HSE06 hybrid DFT run on BaPtSn3 (space group No. 107) (remark: without LO-TO splitting) finished: maximum zone-center phonon frequency (no LO-TO splitting) = 171 cm-1
DFT (PBEsol) run on MgCd2O3 (space group Immm) (remark: without LO-TO splitting) finished: maximum zone-center phonon frequency (no LO-TO splitting) = 443 cm-1
MACE-MPA-0 (machine-learned potential) run on RbCrF6 (space group R-3), -1.2% biaxial strain in the (0001) plane (remark: doubtful; without LO-TO splitting) finished: maximum zone-center phonon frequency (no LO-TO splitting) = 570 cm-1
r2SCAN meta-GGA run on LaAlGa2O6 (space group No. 148) (remark: without LO-TO splitting) finished: maximum zone-center phonon frequency (no LO-TO splitting) = 655 cm-1
DFT (PBEsol) run on MgAg2SiSe4 (space group I-42m) (remark: without LO-TO splitting) finished: maximum zone-center phonon frequency (no LO-TO splitting) = 406 cm-1
r2SCAN meta-GGA run on SrTaP2O8 (space group No. 12), +2% biaxial (001) strain at constant perpendicular cell length (remark: without LO-TO splitting) finished: maximum zone-center phonon frequency (no LO-TO splitting) = 1187 cm-1
r2SCAN+D3(BJ)-ATM run on ZnCdH2O2F2 (space group Pm) (remark: without LO-TO splitting) finished: maximum zone-center phonon frequency (no LO-TO splitting) = 3541 cm-1
HSE06 hybrid DFT run on LaTaO4 (space group I41/a), +3.6% biaxial strain in the (001) plane (remark: without LO-TO splitting) finished: maximum zone-center phonon frequency (no LO-TO splitting) = 825 cm-1; vs measured: unstrained LaTaO4 (P21/c): highest zone-centre phonon 832 cm⁻¹ (polycrystal, 97.5% dense, infrared reflectivity fit)
DFT (PBEsol) run on HfPtNiCu (space group No. 47) (remark: without LO-TO splitting) finished: maximum zone-center phonon frequency (no LO-TO splitting) = 221 cm-1
HSE06 hybrid DFT run on HfMnRu2 (space group No. 123), cell parameters taken from NbMnRu2 (remark: without LO-TO splitting) finished: maximum zone-center phonon frequency (no LO-TO splitting) = 271 cm-1
DFT (PBEsol) run on Ti2Ni3Al (space group No. 123) (remark: without LO-TO splitting) finished: maximum zone-center phonon frequency (no LO-TO splitting) = 319 cm-1
PET-OMAD-S (machine-learned potential) run on In5AlSb6 (space group No. 25) (remark: without LO-TO splitting) finished: maximum zone-center phonon frequency (no LO-TO splitting) = 293 cm-1